Simulation summary

- InCuO [#111]: DFT (PBE) density of states within about 0.4 eV of the Fermi level 0.396 states/eV per atom
- ordered GaTe0.5Se0.5 [#187]: SevenNet-0+D3(BJ) (machine-learned potential) (remark: without LO-TO splitting) top optical phonon 280 cm⁻¹
- Li2AgCl3 [Immm], +0.8% biaxial strain in the (100) plane: r2SCAN+D3(BJ) mean electron mass 0.47 electron masses
- In2GaAlN4 [#121]: PW91 (remark: doubtful: it includes the strain energy of another functional's geometry) energy relative to the I-4 order 27.85 meV/atom
- Pt2MgCoO4 [#10]: PBE+rVV10L net moment 0.03 μB per atom
- Hf4Co7Ge6 [Im-3m], -4.5% biaxial strain in the (001) plane, other dimensions held: DFT (PBE) density of states within about 0.4 eV of the Fermi level 0.422 states/eV per atom, energy relative to the unstrained cell 84.91 meV/atom, mean in-plane stress, positive in tension -23.76 GPa
- GeSi2 [#12], (001) biaxial strain, ε = +3%: Tersoff (force field) (remark: without LO-TO splitting) top optical phonon 501 cm⁻¹
- WSe3 [#221]: PET-OMAD-S (machine-learned potential) volume 29.1 Å³ per atom
- MnNi3Al2 [#123]: DFT-LDA density of states within about 0.2 eV of the Fermi level 0.585 states/eV per atom, spin polarisation near the Fermi level -19.93 %, largest spin moment on one atom 3.208 μB
- TlPbI3 [#221]: MS2 bulk modulus 18 GPa
- MnTe [#194], (11-20) biaxial strain, ε = +0.5%: DFT (PBEsol) lattice constant a 3.983 Å, lattice constant c 6.220 Å, density 7.123 g/cm³, mean distance to the nearest neighbour 2.770 Å, shortest distance from Mn to its first shell of neighbours 2.770 Å, longest distance from Mn to its first shell of neighbours 3.110 Å [observed: unstrained MnTe (NiAs type, P63/mmc): a = 4.12, c = 6.7 Å (composition may deviate from nominal); unstrained MnTe (hexagonal, P63/mmc): density = 6 g/cm³ (298 K)]
- In2TeSe, sheet, +2% biaxial strain in its plane: MACE-MPA-0 (machine-learned potential) energy relative to the unstrained cell 4.490 meV/atom, mean in-plane stress, positive in tension 0.578 N/m
- Bi2Se3 [#62], (010) biaxial strain, ε = -1.6%: PBE+D3(BJ) lattice constant a 11.47 Å, lattice constant b 4.170 Å, lattice constant c 11.25 Å, density 8.085 g/cm³, mean distance to the nearest neighbour 2.817 Å, shortest distance from Se to its first shell of neighbours 2.765 Å [observed: Bi2Se3 (Pnma): a = 11.83, b = 4.09, c = 11.62 Å (diffraction, on the paper's own axes); unstrained Bi2Se3 (R-3m): density = 7.7 g/cm³ (293 K)]
- ScN [#194], (0001) biaxial strain, ε = +0.75%: PBE0 computed band gap 2.14 eV [observed: unstrained ScN (Fm-3m): band gap = 0.9 eV]
- BiSbS3 [#71]: DFT-LDA (remark: doubtful: it relaxed to a cell whose proportions differ from the given one's by over 8%) energy of formation -0.19 eV per atom
- ordered Ge2.5Si0.5N4 [#216], (001) biaxial strain, ε = -1%: PBE+D3 computed smallest direct gap 1.907 eV